cubic perovskite YAlO3 (space group Pm-3m), under 2.5 GPa pressure by DFT (r2SCAN) => reciprocal of the direction-averaged inverse hole effective mass 0.752 m_0
VW2GeSi5 (space group I4mm) by DFT (r2SCAN) => volume per atom 13 Å3/atom
Sn2AsPCl2, 2D slab by DFT (r2SCAN) => unit cell dimension a 4.014 Å, length of lattice vector b 6.946 Å, avg. NN distance r_NN 2.406 Å, thickness excluding van der Waals radii 3.528 Å
Ta3NbO10 (space group Pm), shear strain of +4.5% between the [100] and [010] directions by DFT-PBE => calculated smallest valence-to-conduction band gap at the same k-point 2.739 eV
Ga6Se5S, 2D slab by rev-vdW-DF2 (remark: doubtful) => ionization potential 6.0 eV
MgZnO2 (space group C2/m), at 7.5 GPa by DFT (r2SCAN) => unit cell dimension a 9.815 Å, length of lattice vector b 2.960 Å, lattice parameter c 5.117 Å, density 5.522 g cm⁻³, avg. NN distance r_NN 2.081 Å, shortest Zn–X distance (X in the first shell) 2.100 Å
V2SSe2 (space group P-3m1), under 3 GPa pressure by PBE+D3(BJ) => unit cell dimension a 3.198 Å, lattice parameter c 9.931 Å, density 5.511 g cm⁻³, avg. NN distance r_NN 2.231 Å, shortest S–X distance (X in the first shell) 2.123 Å, distance from sulfur to the furthest atom in its first coordination sphere 2.123 Å
W4MoN5 (space group P-6m2), +1% uniaxial strain along [0001], other dimensions held by MACE-MPA-0 (machine-learned potential) => E(ε) − E(0) 2.879 meV/atom, uniaxial tensile stress (negative in compression) 9.208 GPa
Cs2ReCl6 (space group Fm-3m) by DFT-PBE => max. atomic spin moment m_s 2.477 μ_B
α-Co, (0001) biaxial strain, ε_∥ = +1.6%, ε_⊥ = 0 by DFT (r2SCAN) => magnetization M 1.8 μ_B/atom [experiment: unstrained Co (P63/mmc): saturation moment per atom = 1.72 μB (bulk)]
BiAsSe2Te, 2D slab by HSE06@PBE => CBM depth below vacuum 4.8 eV
CoNi2Cu2 (space group R3m) by SevenNet-l3i5 (machine-learned potential) => heat of formation 0.0 eV per atom
GeSi2 (space group P-3m1) by GFN1-xTB (tight binding) => volume per atom 23 Å3/atom
LiMgPt4 (space group P-6) by DFT-PBE => electronic DOS in a window of about ±0.2 eV centered on the Fermi energy 0.488 states/eV per atom
HfNI, sheet, -1% biaxial strain in its plane by HSEsol => calculated smallest valence-to-conduction band gap at the same k-point 2.937 eV
SnGeSe2 (space group Cm) by PW91 => heat of formation -0.3 eV per atom
rock-salt VO (space group Fm-3m) by HSE03 => magnetization M 0.0 μ_B/atom
NaCl-type CdTe by DFT-PBEsol => volume per atom 27 Å3/atom [experiment: CdTe (F-43m): volume = 34.01 Å³/atom (diffraction)]
Cd3MnAs2I2 (space group P3m1), spins alternating (0001) planes by DFT-PBEsol => max. atomic spin moment m_s 4.201 μ_B, total energy relative to the ferromagnetically initialized calculation 18.54 meV per Mn atom
WMoSTe3 (space group P3m1) by revTPSS => calculated bandgap energy 0.4 eV
vacancy-ordered double perovskite Cs2SnCl6 by DFT-PBE => calculated smallest valence-to-conduction band gap at the same k-point 2.672 eV [experiment: optical gap = 4.4 eV (cubic vacancy-ordered perovskite, powder, optical absorption)]
HfZr3O8 (space group P-4m2) by DFT (r2SCAN) => volume per atom 11 Å3/atom
Mo6PtAl (space group Pm-3), -2% uniaxial deformation along [001] by DFT-PBEsol => volume per atom 15 Å3/atom
La2MnAlO6 (space group P4/mmm) by PET-OMat-S (machine-learned potential) => volume per atom 12 Å3/atom
ThCdSe3 (space group Cmcm) by DFT (r2SCAN) (remark: doubtful: it includes the strain energy of another functional's geometry) => heat of formation -1.5 eV per atom
Zr4WSi5 (space group R-3m) by DFT-PBEsol => heat of formation -0.5 eV per atom
Co3InN (space group Pm-3m), -2% uniaxial deformation along [111] by DFT-PBE => calculated bandgap energy 0.0 eV
TiN, in the unit cell of ZrN by MACE-MPA-0 (machine-learned potential) => speed of sound (longitudinal, polycrystalline) 6.469 km s⁻¹, transverse wave speed c_T in a polycrystalline solid 3.849 km s⁻¹, θ_D from the mean sound velocity 550.4 K [experiment: unstrained TiN (B1, Fm-3m): Debye temperature = 636 K (calorimetric, computed per mole of metal atoms only, low-temperature specific heat)]
Co4HfZrSi4 (space group Cmmm) by DFT (r2SCAN) => electronic DOS in a window of about ±0.2 eV centered on the Fermi energy 0.446 states/eV per atom
LuCoSi (space group Pnma) by DFT-PBE => magnetization M 0.0 μ_B/atom
langasite-type Ba3Ga3Si2TaO14 by DFT (LDA) => heat of formation -3.0 eV per atom
K4ZnP2 (space group R-3m), +4.5% biaxial strain in the (0001) plane, other dimensions held by DFT-PBEsol (remark: doubtful) => ε_s 10